| Formula | Space group | System | Functional | Result | expt. |
|---|---|---|---|---|---|
| PtTe2 | - | nanosheet, ε_biax = +2% in plane | PBEsol | EA 4.1 eV | - |
| Sn2PtS4Se2 | - | nanosheet, ε_biax = -1.6% in plane | PBE | wavenumber of the lowest-lying optical phonon at the Brillouin zone centre (negative if imaginary) 52.65 1/cm | - |
| BaPbTi2O6 | Pmm2, no. 25 | - | GW (G0W0 from PBE) | computed minimum vertical band gap 3.861 eV | - |
| NdOCl | P4/nmm | +1% uniaxial strain along [100] | PBEsol | average volume per atom 18 Å3/atom | unstrained NdOCl (P4/nmm): volume = 18.25 Å³/atom (diffraction) |
| HfO2 | Pca21, no. 29 | - | MACE-MPA-0+D3(BJ) (machine-learned potential) | VRH shear modulus G 111.3 GPa; VRH-averaged elastic modulus E 286.0 GPa; Voigt-Reuss-Hill Poisson ratio ν_VRH 0.285; isotropic aggregate VP 5.928 km s⁻¹; transverse elastic wave velocity in the polycrystal 3.251 km s⁻¹; Debye temperature from elastic wave velocities 484.2 K | HfO2 (P21/c): shear modulus = 109.2 GPa (powder, sonic resonance at room temperature), Debye temperature = 484 K (polycrystal, from elastic constants, from sonic-resonance elastic moduli); HfO2 (phase not stated): Young's modulus = 220 GPa, Poisson's ratio = 0.2 |
| B1 PbTe | - | - | PBEsol | incompressibility 45 GPa | bulk modulus = 41.1 GPa (single crystal, 303.2 K, from single-crystal elastic constants) |
| SrNi2Ge2 | I4/mmm | - | PBE | electronic density of states near the Fermi level (within about 0.2 eV) 0.643 states/eV per atom | - |
| Pb4SSeTe2 | Pmm2 | - | PET-MAD-S 1.6 (machine-learned potential) | E_f -0.6 eV atom⁻¹ | - |